When the (110) surface of NiCuAl2 (P4/mmm) (4.1 Å film) is calculated with LDA, the work function φ is 4.8 eV.
We ran LDA on a nanosheet of 1T-PtSSe (3 layers) (remark: doubtful) and found that its work function φ is 5.8 eV.
When Mo₂Ga₅(100) (P4/mbm, No. 127) (13.7 Å film) is calculated with LDA, the work function φ is 4.5 eV.
When MnFeCo(100) (Fmm2, No. 42) (4.1 Å film) is calculated with PBE (remark: doubtful), the work function φ is 3.1 eV.
We ran PBE on the (100) surface of Pt2Si (I4/mmm) (7.9 Å film) and found that its work function φ is 5.2 eV. Experiment gives Pt2Si (I4/mmm) a work function of 5.6 eV (approximate mid-value of reported values).
When L10 NiFe(101) (4.1 Å film) is calculated with PBE, the work function φ is 4.8 eV.
We ran LDA on SnGeSb₂(112̄0) (R3m, No. 160) (4.8 Å film) and found that its work function φ is 4.3 eV.
We ran PBEsol on the (101̄0) surface of Fe₂Si (diiron silicide) (P3̄m1, No. 164) (10.1 Å film) and found that its work function φ is 4.7 eV.
When the (010) surface of FeNiSi2 (Pmn21) (5.3 Å film) is calculated with LDA (remark: doubtful), the work function φ is 5.0 eV.
We ran LDA on C40 vanadium disilicide(0001) (P6₂22, No. 180) (6.3 Å film) (remark: doubtful) and found that its work function φ is 4.6 eV. In experiments on VSi2 (P6222), the work function is 3.2 eV (298 K).
We ran PW91 on PtNiSi₂(010) (Pmn2₁, No. 31) (16.2 Å film) and found that its work function φ is 4.9 eV.
We ran PBE on NbSiC₂(112̄0) (R3m, No. 160) (4.8 Å film) and found that its work function φ is 4.3 eV.
We ran PBE on the (11-20) surface of PdFe (R-3m) (6.8 Å film) and found that its work function φ is 4.4 eV.
When Co₂GaAl₂(112̄0) (P3m1, No. 156) (8.0 Å film) is calculated with PBE, the work function φ is 4.6 eV.
When AgCuNiSn(100) (Pmn2₁, No. 31) (8.7 Å film) is calculated with PBEsol, the work function φ is 4.6 eV.
We ran r2SCAN on rock salt yttrium monoarsenide(001) (Fm3̄m, No. 225) (17.5 Å film) and found that its work function φ is 4.1 eV.
We ran r2SCAN on MgCd₃O₄(010) (Amm2, No. 38) (4.3 Å film) and found that its work function φ is 5.3 eV.
When AuCuSn₂(010) (Imm2, No. 44) (15.7 Å film) is calculated with PBE, the work function φ is 4.5 eV.
When WMoSi₄(110) (Imma, No. 74) (7.8 Å film) is calculated with LDA, the work function φ is 5.0 eV.
We ran PBEsol on a (112̄0)-oriented slab of ThPb (about 9 Å thick, with Sn for the outermost Pb) and found that its work function φ is 3.3 eV.
We ran PBEsol on the (111) surface of W (Im-3m) (3.6 Å film) and found that its work function φ is 4.3 eV. In experiments on it, the work function is 4.49 eV (bcc, (111) face, mean of 11 values, field emission).
We ran r2SCAN on the (111) surface of Pd (palladium) (11.2 Å film) and found that its work function φ is 5.2 eV. Experiment gives it a work function of 5.55 eV ((111) face).
When a neutral Se-on-Ga antisite (next to 1 Ga and 3 Se) in a sheet of Ga2TeSe (36-atom cell) is calculated with LDA (remark: doubtful), the work function φ is 5.4 eV.
We ran PBE on full-Heusler VMn₂Al(110) (6.2 Å film) (remark: doubtful) and found that its work function φ is 4.8 eV.